W8Re in I4/mmm, #139
functional: GFN1-xTB (tight binding)
G_Hill: 117.5 GPa
VRH-averaged elastic modulus E: 306.4 GPa
C11: 379.1 GPa
C12: 198.8 GPa
C13: 203.1 GPa
C33: 370.0 GPa

CuFeBr2I2 in P1, #1, (010) biaxial strain, ε = -1%
functional: DFT (r2SCAN)
maximum site-projected spin moment: 3.724 Bohr magnetons
strain energy per atom: 0.494 meV per atom
average of the two in-plane principal stresses (tension taken as positive): -0.235 GPa

AgAlSe2 in I4/mcm, #140, in the NaAlSe2 lattice
functional: DFT-PBEsol
electronic density of states near the Fermi level (within about 0.2 eV): 0.048 states/eV per atom

GeSiO3 in Pm-3m, #221, in the GeTiO3 lattice
functional: rev-vdW-DF2+U
calculated minimum direct energy gap: 1.542 eV

TaNb5Ir2 in P-4m2, #115
functional: SevenNet-l3i5 (machine-learned potential)
C44: 38.38 GPa
Voigt-Reuss-Hill Poisson ratio ν_VRH: 0.411
longitudinal wave velocity of the polycrystalline aggregate: 4.848 km s⁻¹
transverse acoustic velocity vT in polycrystalline form: 1.885 km s⁻¹
θD from the mean sound velocity: 245.5 K

In2AlPAs2 in Pm, +2% uniaxial strain along [001], other dimensions held
functional: DFT-PBEsol
remark: doubtful: the gap is so narrow that the bands may be inverted
electron effective mass: 0.03 m₀

NaLiSc2S4 in P3m1, #156, (0001) biaxial strain, ε = -1.5%
functional: hybrid DFT (HSE06)
mean atomic volume: 19 A^3/atom

Ni2Co3Ga in Cmmm
functional: PET-OMat-S (machine-learned potential)
lowest optical-branch frequency at the BZ center (negative for an imaginary mode): 127.5 cm-1

C4H6O2 in P21/c, #14
functional: r2SCAN+D3(BJ)
mean atomic volume: 8 A^3/atom
measured: volume 8.96 Å³/atom (180 K, diffraction)

TiFe6Ge4Si2 in P6/mmm, #191, +3% strain along [1-100], no Poisson relaxation
functional: PBEsol+DMFT
largest long-lived d-shell local moment in the paramagnetic state: 0.961 Bohr magnetons
largest instantaneous d-shell moment m_inst: 1.904 Bohr magnetons
quasiparticle mass enhancement factor m*/mb: 2.225

ScNbO4 in P-4m2, #115
functional: RPA@r2SCAN
formation energy per atom: -3.1 eV per atom

Hf2RuPdBi2 in I-42d, #122
functional: DFT (r2SCAN)
electron effective mass: 0.11 m₀

C14H4Br10 in P-1, #2, at 2 GPa
functional: HSE06+D3
calculated VBM–CBM gap: 3.5 eV

Pb4Sn2Se5Te in P3m1, +1.2% shear strain between [1-100] and [11-20]
functional: DFT-PBEsol
strain energy per atom: 0.407 meV per atom
shear stress component: 0.382 GPa

CoNi2Ag3Sn6 in Pm, #6
functional: hybrid DFT (HSE06)
remark: doubtful: it includes the strain energy of another functional's geometry
formation energy per atom: 0.1 eV per atom

Ag3BiSe4 in I-42m, -1.2% biaxial strain in the (001) plane
functional: PET-MAD-S 1.6 (machine-learned potential)
mean atomic volume: 28 A^3/atom

MgAl2GeO6 in P-3m1, #164, -2.4% biaxial strain in (0001), no Poisson relaxation
functional: r2SCANh
calculated VBM–CBM gap: 2.1 eV

InAt in Fm-3m, #225
functional: HLE17
calculated VBM–CBM gap: 1.9 eV

MoReS2Te2 in Imm2, #44, +1.6% biaxial strain in (001), no Poisson relaxation
functional: DFT (r2SCAN)
electronic density of states near the Fermi level (within about 0.4 eV): 0.427 states/eV per atom
strain energy per atom: 4.965 meV per atom
average of the two in-plane principal stresses (tension taken as positive): 2.221 GPa

CuGa2PS2 in I-4m2
functional: DFT-PBEsol
hole eff. mass (directional harmonic avg.): 0.276 m₀
G_Hill: 41.24 GPa
VRH-averaged elastic modulus E: 106.7 GPa
C11: 153.4 GPa
C12: 37.69 GPa

Cl in Cmce, #64, at 6 GPa
functional: rev-vdW-DF2
electron effective mass: 5.41 m₀

CaPb2Te3 in Immm
functional: DFT-PBEsol
mean atomic volume: 33 A^3/atom

pyrochlore Sc2Si2O7 in Fd-3m, #227
functional: DFT-PBEsol
hole eff. mass (directional harmonic avg.): 1.370 m₀

AgBC4N4 in P-43m, #215, uniaxially strained by +1.6% along [001]
functional: DFT-PBEsol
strain energy per atom: 0.102 meV per atom
axial stress under uniaxial loading (tensile positive): 0.116 GPa

Cs2IrF6 in Fm-3m, #225, +3% biaxial strain in (111), no Poisson relaxation
functional: vdW-DF-C09
electronic density of states near the Fermi level (within about 0.2 eV): 0.919 states/eV per atom
near-EF spin polarization: -97.85 %
maximum site-projected spin moment: 0.671 Bohr magnetons

C2Cl4N3P in Cmcm, #63, at 4 GPa
functional: r2SCAN+D3(BJ)-ATM
mean atomic volume: 16 A^3/atom

Sc3C in R-3c
functional: SevenNet-l3i5 (machine-learned potential)
G_Hill: 35.37 GPa
VRH-averaged elastic modulus E: 92.57 GPa
C11: 122.3 GPa
C12: 45.95 GPa
C13: 60.84 GPa
C33: 155.3 GPa

AuTlI4 in C2/m, #12
functional: DFT-PBEsol
median optical excitation energy: 1.701 eV

SrLaInO4 in I4mm, #107
functional: hybrid DFT (HSE06)
remark: doubtful: it includes the strain energy of another functional's geometry
formation energy per atom: -2.6 eV per atom

Cr2TiVN4 in Cm, on the lattice of Cr2TiNbN4
functional: DFT (r2SCAN)
calculated VBM–CBM gap: 0.0 eV

GeCl3 in R-3, #148, at 4 GPa
functional: r2SCAN+D3(BJ)
mean atomic volume: 24 A^3/atom

Mg2MnWO6 in P21/c, #14, FM state
functional: hybrid DFT (HSE06)
maximum site-projected spin moment: 4.525 Bohr magnetons